{"formula": "Sn3Ge8Si3", "sg": "Cm", "case": "uniaxially strained by +1.5% along [001]", "xc": "SevenNet-0 (machine-learned potential)", "volume per atom [Å3/atom]": 25.4}
{"formula": "RuCoNiSi6", "sg": "I4mm", "xc": "r²SCAN", "volume per atom [Å3/atom]": 13.4}
{"formula": "W5Ge3", "sg": "P63/mcm", "case": "+1.5% (0001) biaxial strain", "xc": "PBEsol", "volume per atom [Å3/atom]": 15.4}
{"formula": "BiCuSeO", "sg": "P4/nmm", "xc": "LDA", "volume per atom [Å3/atom]": 16.7}
{"formula": "AlCu", "sg": "R-3m", "xc": "MACE-MPA-0 (machine-learned potential)", "volume per atom [Å3/atom]": 13.9, "lab value": "AlCu (C2/m): volume = 14.03 Å³/atom (diffraction)"}
{"formula": "MgZnO2", "sg": "P3m1", "xc": "PET-OMAD-S (machine-learned potential)", "volume per atom [Å3/atom]": 11.9}
{"formula": "Ni3Ga", "sg": "Pm-3m", "xc": "PBEsol", "volume per atom [Å3/atom]": 11.0}
{"formula": "Nb4AlC3 MAX phase", "case": "uniaxially strained by -0.75% along [1-100]", "xc": "PET-OMat-S (machine-learned potential)", "volume per atom [Å3/atom]": 13.1}
{"formula": "MgMnO2", "sg": "P3m1", "xc": "rigid-ion Morse (force field)", "remark": "not the ground state", "volume per atom [Å3/atom]": 13.0}
{"formula": "CdZn2SnSe2Te2", "sg": "Cmm2", "xc": "r²SCAN", "volume per atom [Å3/atom]": 29.8}
{"formula": "BiAlSb2", "sg": "P-4m2", "xc": "PBE", "volume per atom [Å3/atom]": 37.1}
{"formula": "trititanium pentaoxide", "sg": "C2/m", "case": "-1% (100) biaxial strain", "xc": "r²SCAN", "volume per atom [Å3/atom]": 10.8, "lab value": "unstrained Ti3O5 (C2/m): volume = 10.93 Å³/atom (diffraction)"}
{"formula": "nickel trialuminide", "sg": "P-6m2", "xc": "PET-OMat-S (machine-learned potential)", "volume per atom [Å3/atom]": 14.4}
{"formula": "Ta2W2CN", "sg": "P2/m", "xc": "r²SCAN", "volume per atom [Å3/atom]": 13.0}
{"formula": "Li2TaNbO6", "sg": "R3", "xc": "PBE+U", "volume per atom [Å3/atom]": 10.9}
{"formula": "hexagonal close-packed palladium", "xc": "LDA", "volume per atom [Å3/atom]": 14.3, "lab value": "Pd (Fm-3m): volume = 14.75 Å³/atom (diffraction)"}
{"formula": "Pt2Pd2Si3Ge", "sg": "Pm", "xc": "PET-OMat-S (machine-learned potential)", "volume per atom [Å3/atom]": 15.6}
{"formula": "Zr2InC MAX phase", "xc": "PBEsol", "volume per atom [Å3/atom]": 17.9}
{"formula": "BaCaZr2O6", "sg": "Amm2", "xc": "MACE-MPA-0 (machine-learned potential)", "volume per atom [Å3/atom]": 15.1}
{"formula": "ScNbPt2", "sg": "Amm2", "xc": "PBEsol", "volume per atom [Å3/atom]": 16.8}
{"formula": "K2NiF4-type dicalcium germanate", "case": "pressurized to 15 GPa", "xc": "PET-MAD-S 1.6 (machine-learned potential)", "volume per atom [Å3/atom]": 10.8, "lab value": "Ca2GeO4 (Pnma) at ambient pressure: volume = 14.46 Å³/atom (295 K, diffraction)"}
{"formula": "iron monoselenide", "sg": "F-43m", "xc": "rev-vdW-DF2", "remark": "not the ground state", "volume per atom [Å3/atom]": 18.1, "lab value": "FeSe (P4/nmm): volume = 19.65 Å³/atom (293 K, diffraction)"}
{"formula": "CoCu2", "sg": "I4/mmm", "xc": "PET-OMat-S (machine-learned potential)", "volume per atom [Å3/atom]": 11.5}
{"formula": "lanthanum yttrium sulfide", "sg": "P3m1", "xc": "MACE-MPA-0 (machine-learned potential)", "volume per atom [Å3/atom]": 25.4}